DFT-HSE06 predicts that AlGa₄In₂P₇ (No. 160) (P = 3 GPa) has a unit cell dimension a of 3.903 Å, a unit-cell edge length c of 67.19 Å, a ρ of 4.228 g cm⁻³, a mean NN distance of 2.360 Å, a min. P–1NN distance of 2.330 Å and a maximum first-shell P–neighbour separation r_max of 2.520 Å.
HSE06+D3 gives BiSb₃S₂Se₂Te₂ (No. 6) (-1.2% [100] uniaxial strain) a unit cell dimension a of 6.974 Å, a unit cell dimension b of 4.079 Å, a unit-cell edge length c of 10.47 Å, a ρ of 6.061 g cm⁻³, a mean NN distance of 2.767 Å and a min. Se–1NN distance of 2.936 Å.
r2SCAN+D3(BJ) gives Ti₂HfS₆ (No. 162) a unit cell dimension a of 6.030 Å, a unit-cell edge length c of 5.747 Å, a ρ of 4.282 g cm⁻³ and a mean NN distance of 2.440 Å.
DFT-r2SCAN predicts that ZnAg₄Sr (No. 187) ((0001) plane strained biaxially by +3%) has a unit cell dimension a of 5.937 Å, a unit-cell edge length c of 4.290 Å, a ρ of 7.412 g cm⁻³, a mean NN distance of 2.846 Å, a min. Zn–1NN distance of 2.718 Å and a maximum first-shell Zn–neighbour separation r_max of 2.718 Å.
DFT-r2SCAN gives HgAg₂GeSe₂Te₂ (No. 42) a unit cell dimension a of 8.653 Å, a unit cell dimension b of 8.864 Å, a unit-cell edge length c of 12.28 Å, a ρ of 6.362 g cm⁻³ and a mean NN distance of 2.562 Å.
DFT-r2SCAN gives HfPdAg (I4mm) (+1% uniaxial strain along [110]) a unit cell dimension a of 3.481 Å, a unit-cell edge length c of 8.707 Å, a ρ of 12.36 g cm⁻³, a mean NN distance of 2.801 Å, a min. Pd–1NN distance of 2.786 Å and a maximum first-shell Pd–neighbour separation r_max of 3.024 Å.
DFT-r2SCAN predicts that Ru2RhNi2Al5 (R-3m) has a unit cell dimension a of 4.151 Å, a unit-cell edge length c of 25.46 Å, a ρ of 7.309 g cm⁻³ and a mean NN distance of 2.507 Å.
DFT-r2SCAN predicts that Sn₄In₂CuAu (No. 156) has a unit cell dimension a of 4.377 Å, a unit-cell edge length c of 11.93 Å, a ρ of 8.099 g cm⁻³ and a mean NN distance of 2.819 Å.
DFT-r2SCAN gives MnRu3 (Pmmn) a unit cell dimension a of 4.183 Å, a unit cell dimension b of 5.320 Å, a unit-cell edge length c of 4.616 Å, a ρ of 11.58 g cm⁻³, a mean NN distance of 2.574 Å and a min. Mn–1NN distance of 2.560 Å.
DFT-HSE06 predicts that YLaO₃ (No. 74) ((100) plane strained biaxially by -1%) has a unit cell dimension a of 6.045 Å, a unit cell dimension b of 8.588 Å, a unit-cell edge length c of 5.847 Å, a ρ of 6.035 g cm⁻³, a mean NN distance of 2.244 Å and a min. La–1NN distance of 2.290 Å.
DFT-r2SCAN predicts that Y4Zn3In (R-3m) has a unit cell dimension a of 5.113 Å, a unit-cell edge length c of 25.11 Å, a ρ of 5.842 g cm⁻³, a mean NN distance of 3.047 Å, a min. Zn–1NN distance of 3.027 Å and a maximum first-shell Zn–neighbour separation r_max of 3.619 Å.
rev-vdW-DF2 gives BrI (No. 63) (initial space group Cmc21) (remark: doubtful) a unit cell dimension a of 7.044 Å and a unit cell dimension b of 4.770 Å.
DFT-PBEsol predicts that Ag₅Ca₄Sr (No. 123) has a unit cell dimension a of 3.706 Å, a unit-cell edge length c of 18.20 Å, a ρ of 5.232 g cm⁻³ and a mean NN distance of 3.164 Å.
DFT-r2SCAN predicts that W3MoCu2Al10 (P4/mmm) (-0.5% biaxial strain in the (001) plane) has a unit cell dimension a of 5.287 Å, a unit-cell edge length c of 8.217 Å, a ρ of 7.551 g cm⁻³, a mean NN distance of 2.643 Å, a min. Cu–1NN distance of 2.643 Å and a maximum first-shell Cu–neighbour separation r_max of 2.711 Å.
DFT-PBEsol predicts that SnGe₄Te₅ (No. 8) (-2% [100] uniaxial strain) has a unit cell dimension a of 7.294 Å, a unit cell dimension b of 4.214 Å, a unit-cell edge length c of 17.82 Å, a ρ of 6.409 g cm⁻³, a mean NN distance of 2.879 Å and a min. Te–1NN distance of 2.848 Å.
DFT-PBEsol gives Ag2InGaTe4 (I-42m) a unit cell dimension a of 6.269 Å, a unit-cell edge length c of 12.78 Å, a ρ of 6.021 g cm⁻³ and a mean NN distance of 2.693 Å.
DFT-HSE06 gives Al₂AgCuS₃Te (No. 1) (ordered, space group P1, 67% unlike pairs) a unit cell dimension a of 5.652 Å, a unit cell dimension b of 5.764 Å, a unit-cell edge length c of 6.639 Å, a ρ of 4.234 g cm⁻³ and a mean NN distance of 2.353 Å.
HSE06+D3 predicts that β-TeO2 (Pbca) has a unit cell dimension a of 5.464 Å, a unit cell dimension b of 5.591 Å, a unit-cell edge length c of 12.34 Å, a ρ of 5.626 g cm⁻³, a mean NN distance of 1.892 Å and a min. Te–1NN distance of 1.889 Å. Experimentally, it has a = 5.464, b = 5.607, c = 12.035 Å (diffraction, on the paper's own axes) and a density of 5.9 g/cm³ (tellurite).
DFT-r2SCAN gives Au₃Sr₄Sb (No. 139) ((001) plane strained biaxially by +2%) a unit cell dimension a of 5.610 Å, a unit-cell edge length c of 15.21 Å, a ρ of 7.377 g cm⁻³, a mean NN distance of 3.340 Å, a min. Sb–1NN distance of 3.412 Å and a maximum first-shell Sb–neighbour separation r_max of 3.412 Å.
DFT-PBEsol predicts that Ga₅CoU (No. 123) has a unit cell dimension a of 4.179 Å, a unit-cell edge length c of 6.593 Å, a ρ of 9.312 g cm⁻³ and a mean NN distance of 2.579 Å. When Ga5CoU (P4/mmm) is measured, a = 4.233, c = 6.723 Å (diffraction) and the density is 8.88 g/cm³ (HoGa5Co type, single crystal, X-ray density, X-ray diffraction).
DFT-r2SCAN gives IrRu (No. 164) a unit cell dimension a of 2.724 Å, a unit-cell edge length c of 8.679 Å, a ρ of 17.47 g cm⁻³, a mean NN distance of 2.641 Å, a min. Ir–1NN distance of 2.675 Å and a maximum first-shell Ir–neighbour separation r_max of 2.764 Å.
DFT-r2SCAN gives TaAgO₃ (No. 12) a unit cell dimension a of 10.35 Å, a unit cell dimension b of 3.794 Å, a unit-cell edge length c of 6.901 Å, a ρ of 8.409 g cm⁻³, a mean NN distance of 1.983 Å and a ∠(a, c) of the conventional cell of 101.1 degrees. As measured, TaAgO3 (perovskite type) has a density of 9.244 g/cm³ (X-ray cell volume).
HSE06+D3 predicts that GeCl₄ (No. 121) (P = 6 GPa) has a unit cell dimension a of 4.803 Å, a unit-cell edge length c of 9.578 Å, a ρ of 3.223 g cm⁻³, a mean NN distance of 2.093 Å and a first-shell ⟨d⟩ at the Cl site of 2.093 Å.
DFT-r2SCAN gives OsRu₃Te₄Se₄ (No. 12) (+0.75% [100] uniaxial strain) a unit cell dimension a of 10.40 Å, a unit cell dimension b of 7.839 Å, a unit-cell edge length c of 7.892 Å, a ρ of 8.652 g cm⁻³, a mean NN distance of 2.541 Å and a min. Os–1NN distance of 2.503 Å.